DFT results

ScRhPt2 (P4/mmm), -2% uniaxial strain along [100] by PET-OMat-S (machine-learned potential) (remark: without LO-TO splitting) → highest-frequency Γ mode without LO–TO splitting 235 cm^-1
MoAs$_2$ (molybdenum diarsenide) (C2/m), C2 starting geometry by r2SCAN (remark: without LO-TO splitting) → highest-frequency Γ mode without LO–TO splitting 303 cm^-1
SnSr$_3$Li$_4$SiN$_6$ (Cm) by PBEsol (remark: without LO-TO splitting) → highest-frequency Γ mode without LO–TO splitting 791 cm^-1
SnCu (P2$_1$/m) by PBEsol (remark: without LO-TO splitting) → highest-frequency Γ mode without LO–TO splitting 199 cm^-1
KGeO$_6$I (P312), +2.4% strain along [1$\bar{1}$00], no Poisson relaxation by PBEsol (remark: without LO-TO splitting) → highest-frequency Γ mode without LO–TO splitting 681 cm^-1
SnZrO$_4$ (Pc) by PET-OMat-S (machine-learned potential) (remark: without LO-TO splitting) → highest-frequency Γ mode without LO–TO splitting 717 cm^-1
GaPd$_2$Al (Cmcm) by PBEsol (remark: without LO-TO splitting) → highest-frequency Γ mode without LO–TO splitting 270 cm^-1
Au$_2$Ca$_5$O$_8$ (I4/mmm) by MACE-MPA-0 (machine-learned potential) (remark: without LO-TO splitting) → highest-frequency Γ mode without LO–TO splitting 595 cm^-1
Ag$_2$ScNaCl$_6$ (R3), (0001)-plane biaxial strain: +0.75% by PBEsol (remark: without LO-TO splitting) → highest-frequency Γ mode without LO–TO splitting 281 cm^-1
Cr$_2$MgO$_5$ (Cmcm) by PET-OMat-S (machine-learned potential) (remark: doubtful: it relaxed to a cell whose proportions differ from the given one's by over 8%; without LO-TO splitting) → highest-frequency Γ mode without LO–TO splitting 856 cm^-1
Ga4P2AsSb (I-42m) by GFN1-xTB (tight binding) (remark: without LO-TO splitting) → highest-frequency Γ mode without LO–TO splitting 304 cm^-1
RuZrC (P$\bar{6}$2m) by PET-OMAD-S (machine-learned potential) (remark: without LO-TO splitting) → highest-frequency Γ mode without LO–TO splitting 445 cm^-1
Cu$_3$Pt (C2/m) by HSE06 (remark: without LO-TO splitting) → highest-frequency Γ mode without LO–TO splitting 235 cm^-1
In$_2$PAs (C2/m) by PET-OMAD-S (machine-learned potential) (remark: without LO-TO splitting) → highest-frequency Γ mode without LO–TO splitting 429 cm^-1
Al6P2AsSb3 (P3m1), -1.5% biaxial strain in the (11-20) plane by PET-OMAD-S (machine-learned potential) (remark: without LO-TO splitting) → highest-frequency Γ mode without LO–TO splitting 427 cm^-1
GaP (gallium phosphide) (Pa$\bar{3}$) by r2SCAN (remark: without LO-TO splitting) → highest-frequency Γ mode without LO–TO splitting 372 cm^-1; vs experimental value: GaP (F-43m): highest zone-centre phonon = 366 cm⁻¹ (300 K, infrared reflectivity)
Pb$_2$TeCl$_2$ (P$\bar{3}$m1) by WC (remark: without LO-TO splitting) → highest-frequency Γ mode without LO–TO splitting 167 cm^-1
ZnMgO$_2$ (I4$_1$/amd), in the MgNiO$_2$ lattice by HSE06 (remark: without LO-TO splitting) → highest-frequency Γ mode without LO–TO splitting 549 cm^-1
Hg$_2$CdZnSeTe$_3$ (Pmm2) by r2SCAN (remark: without LO-TO splitting) → highest-frequency Γ mode without LO–TO splitting 175 cm^-1
Cd4S2SeTe (Amm2) by PBEsol (remark: without LO-TO splitting) → highest-frequency Γ mode without LO–TO splitting 264 cm^-1
LiBr (lithium bromide) (P4$_2$/mnm) by PBEsol (remark: without LO-TO splitting) → highest-frequency Γ mode without LO–TO splitting 365 cm^-1; vs experimental value: LiBr (Fm-3m): highest zone-centre phonon = 170 cm⁻¹ (film, far-infrared transmission)
W$_2$ZrN$_3$ (Cm) by SevenNet-0 (machine-learned potential) (remark: doubtful: it relaxed to a cell whose proportions differ from the given one's by over 8%; without LO-TO splitting) → highest-frequency Γ mode without LO–TO splitting 481 cm^-1
CsRbNaAlH6 (F-43m), +1% biaxial strain in the (001) plane by r2SCAN (remark: without LO-TO splitting) → highest-frequency Γ mode without LO–TO splitting 1459 cm^-1
TiV3 (Cmcm) by PET-OMat-S (machine-learned potential) (remark: without LO-TO splitting) → highest-frequency Γ mode without LO–TO splitting 245 cm^-1
ZnAt$_2$ (P4$_2$/nmc) by HSE06+D3 (remark: without LO-TO splitting) → highest-frequency Γ mode without LO–TO splitting 197 cm^-1
β-zinc molybdate by r2SCAN (remark: without LO-TO splitting) → highest-frequency Γ mode without LO–TO splitting 879 cm^-1; vs experimental value: highest zone-centre phonon = 878 cm⁻¹ (powder, FT-Raman)
GaPt$_2$Hf (P6$_3$/mmc), in the TiPt$_2$Ga lattice by r2SCAN (remark: without LO-TO splitting) → highest-frequency Γ mode without LO–TO splitting 250 cm^-1
Ag$_2$Au$_3$ (I4/mmm) by EAM (force field) (remark: without LO-TO splitting) → highest-frequency Γ mode without LO–TO splitting 148 cm^-1
PdIr$_2$Zr (P4/mmm), in the ZrIr$_2$Ni lattice by PBEsol (remark: without LO-TO splitting) → highest-frequency Γ mode without LO–TO splitting 247 cm^-1
Al$_4$InP$_5$ (R3m), (0001)-plane biaxial strain: +0.5% by r2SCAN (remark: without LO-TO splitting) → highest-frequency Γ mode without LO–TO splitting 475 cm^-1
BaSiF$_6$ (barium hexafluorosilicate) (R$\bar{3}$m), +2% strain applied along the [0001] axis by HISS (remark: without LO-TO splitting) → highest-frequency Γ mode without LO–TO splitting 733 cm^-1
Pt$_2$Ru (P$\bar{3}$m1) by HSE06 (remark: without LO-TO splitting) → highest-frequency Γ mode without LO–TO splitting 211 cm^-1